Simulation summary

Calculations on barium strontium chloride (BaSrCl4) in P4/mmm with PET-OMAD-S (machine-learned potential) yield an average volume per atom of 29.6 Å3/atom. With LDA, we obtain for NaCl-type CsF (remark: without LO-TO splitting) a highest-frequency Γ mode without LO–TO splitting of 139 cm-1. Measurements on CsF (Fm-3m) find a highest zone-centre phonon of 127 cm⁻¹ (film, far-infrared transmission). Calculations on K in Im-3m (at 3 GPa) with r2SCAN yield an electron-phonon resistivity at 300 K of 3.0 μΩ·cm. Experimentally, K (Im-3m) at ambient pressure has a resistivity of 6.15 μΩ cm (DC). Calculations on MgO in Fm-3m (-1.6% uniaxial strain along [001]) with HSE06@PBE yield a calculated band gap of 6.58 eV. In experiments on unstrained MgO (Fm-3m), the band gap is 7.7 eV (approximate). With PET-OMAD-S+D3(BJ) (machine-learned potential), we obtain for zinc-blende GaAs in F-43m (+1.5% uniaxial strain along [001]) a directionally averaged lattice thermal conductivity κL at 300 K of 33.98 W/m·K, a lattice contribution to the thermal conductivity normal to the c axis at 300 K of 33.60 W/m·K, a c-axis lattice thermal conductivity at 300 K of 34.74 W/m·K and an isotopically pure lattice thermal conductivity κ_pure at 300 K, averaged over x, y and z of 34.63 W/m·K. In experiments on unstrained GaAs (F-43m), the thermal conductivity is 0.46 W/(cm K) (300 K) and the thermal conductivity is 46 W/(m K) (typical value). In experiments on unstrained GaAs (zincblende, F-43m), the thermal conductivity is 0.455 W/(cm K) (300 K). Calculations on rock-salt NbC in Fm-3m with PBEsol yield a heat of formation of -0.64 eV atom⁻¹. When NbC (Fm-3m) is measured, the formation enthalpy is -138.1 kJ/mol (cubic, 298 K). Calculations on zirconium tungsten silicide (ZrWSi) in P3m1 with PBEsol yield an incompressibility of 157 GPa. With PBE, we obtain for ZnCdO2 in P4/mmm an average volume per atom of 12.0 Å3/atom. Calculations on BGaP2 in P-4m2 with PBE yield a heat of formation of -0.18 eV atom⁻¹. With PET-OMAD-S (machine-learned potential), we obtain for B2 ScCu in Pm-3m (remark: without LO-TO splitting) a highest-frequency Γ mode without LO–TO splitting of 195 cm-1. Calculations on zinc-blende ZnO (uniaxial strain ε = -1.2% along [110]) with PBEsol yield a harmonic average of the effective mass of holes over crystal directions of 0.342 m_0, a G_VRH of 38.40 GPa, an E_VRH of 106.1 GPa, an E_strain of 0.750 meV atom⁻¹ and a tension-positive uniaxial stress of -1.273 GPa. When unstrained ZnO (P63mc) is measured, the hole mass is 0.59 m_e (overall value). When unstrained ZnO (hexagonal, P63mc) is measured, the Young's modulus is 122 GPa (293 K, polycrystal average from single-crystal data). When unstrained ZnO (wurtzite, P63mc) is measured, the shear modulus is 43 GPa (Voigt average from measured single-crystal stiffnesses). With optB88-vdW, we obtain for MgZnO2 in R-3m (-1.6% uniaxial strain along [1-100]) a calculated minimum direct band gap of 3.092 eV. Experimentally, MgZnO2 (alloy, P63mc) has a band gap of 4.5 eV (film).